First-principles data

| Compound | Symmetry | Case | Functional | Remark | Result | experiment |
|---|---|---|---|---|---|---|
| Sb5Se5S2 | C2/m | (100) surface, 19.7 Å film | hybrid DFT (HSE06) | - | DOS near E_F (about ±0.2 eV) 0.267 states/eV per atom | - |
| Sc2IrCrO8 (scandium iridium chromium oxide) | Cmmm | Cl-for-O substitution (next to 1 Cr and 2 Sc), 12.5% Cl doping | optPBE-vdW | doubtful: the cell isn't fully relaxed | DOS near E_F (about ±0.4 eV) 0.651 states/eV per atom; total spin moment m_s of the cell 0.000 Bohr magnetons; maximum site-projected spin moment 0.000 Bohr magnetons | - |
| MgPdF6 (magnesium palladium fluoride) | R-3 | (10-10)-oriented surface, 5.8 Å thick film | HISS | doubtful: it includes the strain energy of another functional's geometry | E_surf 1.39 J/m² | - |
| ScAl2P3 (scandium aluminum phosphide) | P-6m2 | neutral Al antisite on the Sc site, supercell of 24 atoms | LAK | - | DOS near E_F (about ±0.4 eV) 0.160 states/eV per atom | - |
| Ca3Pt3Cu | Cmcm | Au substituting for Cu, 1 in 6 | DFT (PBEsol) | - | DOS near E_F (about ±0.4 eV) 0.416 states/eV per atom | - |
| ordered In0.2Al0.8N | Imm2 | neutral In vacancy, supercell of 50 atoms | DFT (r2SCAN) | - | calculated max. energy gap near E_F 1.606 eV; calculated electronic gap between occupied and empty levels 0.789 eV | In0.2Al0.8N (alloy, P63mc): band gap 4.24 eV (film, along c, 300 K, spectroscopic ellipsometry) |
| BaCu2P2 | Cmme | Te substituting for P (4-fold site), 1 in 12 | vdW-DF2 | doubtful: it includes the strain energy of another functional's geometry | substitution energy E_sub 0.28 eV | - |
| CaMgV4O10 (calcium magnesium vanadium oxide) | Amm2 | - | DFT (PBEsol) | - | ω_max(Γ) of the simulation cell 998.9 1/cm; maximum site-projected spin moment 0.748 Bohr magnetons | - |